First-principles data

GaAuZr [#194] / PET-OMAD-S (machine-learned potential) / elastic stiffness coefficient c44: 55.43 GPa / Poisson's ratio ν_H in the Hill approximation: 0.309 / speed of sound (longitudinal, polycrystalline): 4.244 km/s / polycrystalline shear wave velocity: 2.233 km/s / Debye temperature from elastic constants: 285.0 K
RbAuC2 [P42/mmc] / PBEsol+D3(BJ) (remark: doubtful: it includes the strain energy of another functional's geometry) / formation energy per atom: 0.41 eV per atom
NiCoFe₂ [#47] / SevenNet-l3i5 (machine-learned potential) / average volume per atom: 11.4 Å³ per atom
WCo4Cu [F-43m] / v2-sregTM / density of states within about 0.4 eV of the Fermi energy: 1.222 states/eV per atom
CVMo [#164], 2 + 2 superlattice / r²SCAN / mass density: 7.531 g cm⁻³ / mean NN distance: 2.051 Å / cell parameter a: 2.974 Å / c: 9.146 Å / V–neighbour distance averaged over the 3 closest atoms: 2.016 Å / Mo–neighbour distance averaged over the 3 closest atoms: 2.120 Å
Cu₂Ba₂AsSb [#51] / PET-OMat-S (machine-learned potential) / bulk elastic modulus: 49 GPa
L11 PtCu [R-3m] / r²SCAN / cell parameter a: 2.724 Å / c: 12.75 Å / mass density: 15.73 g cm⁻³ / mean NN distance: 2.644 Å / Pt–neighbour distance averaged over the 12 closest atoms: 2.684 Å; vs expt.: a = 2.7, c = 12.9 Å (L1_1 (rhombohedral, ordered)); PtCu (hongshiite, R-3m): density 15.63 g/cm³
CrB-type YGe [Cmcm] / PBEsol / formation energy per atom: -0.98 eV per atom
CuNi₅Sb₂ [#166] / r²SCAN+rVV10 / density of states within about 0.4 eV of the Fermi energy: 0.563 states/eV per atom
GaAlCo₄Fe₂ [#129], 2 + 2 superlattice / PBEsol+SOC / density of states within about 0.4 eV of the Fermi energy: 0.513 states/eV per atom / maximum spin magnetic moment on a single atom: 2.739 Bohr magnetons / maximum on-site orbital magnetic moment (absolute value): 0.052 Bohr magnetons
InAgAu₂ [#59] / PET-OMAD-S (machine-learned potential) / formation energy per atom: -0.14 eV per atom
AgCuP₂N₄ [#82], 1 + 1 superlattice / PBEsol (remark: doubtful) / directional harmonic mean hole mass ⟨1/m_h*⟩⁻¹: 2.757 m₀
NbGaSr₂O₆ [#225] / PBEsol / formation energy per atom: -2.83 eV per atom
CdAt₂ [#122] / r²SCAN+SOC / average volume per atom: 46.6 Å³ per atom
SnZrGe₂O₈ [#65], 1 + 1 superlattice / PBEsol / formation energy per atom: -2.13 eV per atom
UCo2Ni2Sn [Imm2], 1 + 1 superlattice / r²SCAN (remark: doubtful: it includes the strain energy of another functional's geometry) / formation energy per atom: -0.05 eV per atom
Ba4Hg3Ga [Pmm2] / r²SCAN / density of states within about 0.4 eV of the Fermi energy: 0.843 states/eV per atom
GaAlCu₂O₄ [#13], 2 + 2 superlattice / r²SCAN / conduction-band effective mass: 0.58 m₀
CrCuTe₂ [#166] / PBEsol / density of states within about 0.4 eV of the Fermi energy: 0.253 states/eV per atom / spin polarization P close to the Fermi level: 41.49 % / maximum spin magnetic moment on a single atom: 3.031 Bohr magnetons
InPd₄Li [#216] / PET-MAD-S 1.6 (machine-learned potential) / Voigt–Reuss–Hill shear modulus: 40.06 GPa / E_VRH: 107.7 GPa / elastic stiffness coefficient c11: 145.3 GPa / elastic stiffness coefficient c12: 99.59 GPa / elastic stiffness coefficient c44: 58.35 GPa / largest normal-mode wavenumber at the simulation cell's Brillouin-zone center: 319.1 cm-1
Ba2CPNI2 [Cm] / r²SCAN / I–neighbour distance averaged over the 4 closest atoms: 3.565 Å
GaAlCd₄Mg₂ [#12], 2 + 2 superlattice / SG4 (remark: doubtful: the cells may differ in a second way, such as a distortion that only some of them made, so their differences needn't come from the stated change) / density of states within about 0.4 eV of the Fermi energy: 0.295 states/eV per atom
post-perovskite MgGeO3 [Cmcm] / r²SCAN / calculated band gap: 3.61 eV; vs expt.: MgGeO3 (Pbca): optical gap 5.68 eV (polycrystal, 295 K, diffuse reflectance)
CaLaSe2 [P4/mmm] / vdW-DF-cx (remark: doubtful: it includes the strain energy of another functional's geometry) / formation energy per atom: -2.10 eV per atom